At the rigid-ion Morse (force field) level, monoclinic SnGeSi2O8 [Pm, No. 6] (remark: without LO-TO splitting) shows a top zone-centre optical mode of 969 cm^-1.
At the rSCAN level, tetragonal GaBP2 [P-4m2, No. 115] (remark: without LO-TO splitting) shows a top zone-centre optical mode of 684 cm^-1.
At the DFT (r2SCAN) level, AgCu2Sb [F-43m] (remark: without LO-TO splitting) shows a top zone-centre optical mode of 119 cm^-1.
According to DFT-PBEsol, monoclinic GeSiN2O [P21, No. 4] (under biaxial strain of +1.5% in the (010) plane) (remark: without LO-TO splitting) has a top zone-centre optical mode of 973 cm^-1.
At the PBE+D3(BJ) level, Janus SnSSe [P3m1, No. 156] (remark: without LO-TO splitting) shows a top zone-centre optical mode of 306 cm^-1.
At the DFT-PBE level, NaRuO2 [R-3m] (-3% uniaxial strain along [0001]) (remark: without LO-TO splitting) shows a top zone-centre optical mode of 443 cm^-1.
According to DFT-PBE, a 2D slab of molybdenum disulfide (uniaxial strain of +1.5% in the sheet plane, transverse to the shortest primitive vector, no Poisson relaxation) (remark: without LO-TO splitting) has a top zone-centre optical mode of 455 cm^-1.
According to DFT-PBEsol, CdZnS2 [P3m1] (on the lattice of CdZnSe2) (remark: without LO-TO splitting) has a top zone-centre optical mode of 263 cm^-1.
At the PET-OMat-S (machine-learned potential) level, tetragonal ZrWC2 [P4/mmm, No. 123] (remark: without LO-TO splitting) shows a top zone-centre optical mode of 630 cm^-1.
According to SevenNet-0 (machine-learned potential), hexagonal ordered Hf0.5Zr0.5N [P-6m2, No. 187] (remark: without LO-TO splitting) has a top zone-centre optical mode of 620 cm^-1.
At the GFN1-xTB (tight binding) level, hcp Pd [P63/mmc] (+2% biaxial strain in the (10-10) plane) (remark: without LO-TO splitting) shows a top zone-centre optical mode of 167 cm^-1.
At the rigid-ion Morse (force field) level, SnSiO4 [P2] (remark: without LO-TO splitting) shows a top zone-centre optical mode of 1005 cm^-1.
At the DFT-PBEsol level, HfNbO4 [P-4m2] (remark: without LO-TO splitting) shows a top zone-centre optical mode of 657 cm^-1.
At the PET-OMat-S (machine-learned potential) level, alpha-tungsten disilicide (under biaxial strain of -0.5% in the (001) plane) (remark: without LO-TO splitting) shows a top zone-centre optical mode of 433 cm^-1. Experimentally, WSi2 (I4/mmm) has a highest zone-centre phonon of 450 cm⁻¹ (film, Raman scattering).
According to PET-OMAD-S (machine-learned potential), PtAu [P-6m2] (remark: without LO-TO splitting) has a top zone-centre optical mode of 164 cm^-1.
According to GFN1-xTB (tight binding), diamond (carbon) (+3% equibiaxial strain in (110), other strain components zero) (remark: without LO-TO splitting) has a top zone-centre optical mode of 1276 cm^-1. When unstrained C (diamond, Fd-3m) is measured, the highest zone-centre phonon is 1332 cm⁻¹ (single crystal, T2g, Raman).
According to DFT (r2SCAN), rhombohedral ordered Mg0.5Zn0.5O [R-3m, No. 166] (remark: without LO-TO splitting) has a top zone-centre optical mode of 635 cm^-1.
At the DFT-PBE level, cubic zirconium carbide [Fm-3m, No. 225] (keeping the TaC lattice) (remark: doubtful; without LO-TO splitting) shows a top zone-centre optical mode of 549 cm^-1.
According to PET-OMAD-S (machine-learned potential), cuprite cuprous oxide (under biaxial strain of +1.2% in the (111) plane) (remark: without LO-TO splitting) has a top zone-centre optical mode of 653 cm^-1. In the lab, unstrained Cu2O (Pn-3m) shows a highest zone-centre phonon of 79 meV, or 637 cm⁻¹ (Γ4- (Γ15-) mode).
At the rev-vdW-DF2 level, orthorhombic TiSiTe2 [Pmm2, No. 25] (remark: without LO-TO splitting) shows a top zone-centre optical mode of 264 cm^-1.
According to PET-OMAD-S+D3(BJ) (machine-learned potential), GaP [F-43m] (on the lattice of GaAs) (remark: without LO-TO splitting) has a top zone-centre optical mode of 310 cm^-1. Measurements on unstrained GaP (F-43m) find a highest zone-centre phonon of 364.8 cm⁻¹ (far-infrared ellipsometry).
According to DFT-PBEsol, SrB6 [Pm-3m] (remark: without LO-TO splitting) has a top zone-centre optical mode of 1223 cm^-1.
According to DFT (r2SCAN), tetragonal Al3PSb2 [I-4m2, No. 119] (remark: without LO-TO splitting) has a top zone-centre optical mode of 389 cm^-1.
At the DFT (r2SCAN) level, monoclinic Ca2In2O5 [C2/c, No. 15] (remark: without LO-TO splitting) shows a top zone-centre optical mode of 763 cm^-1.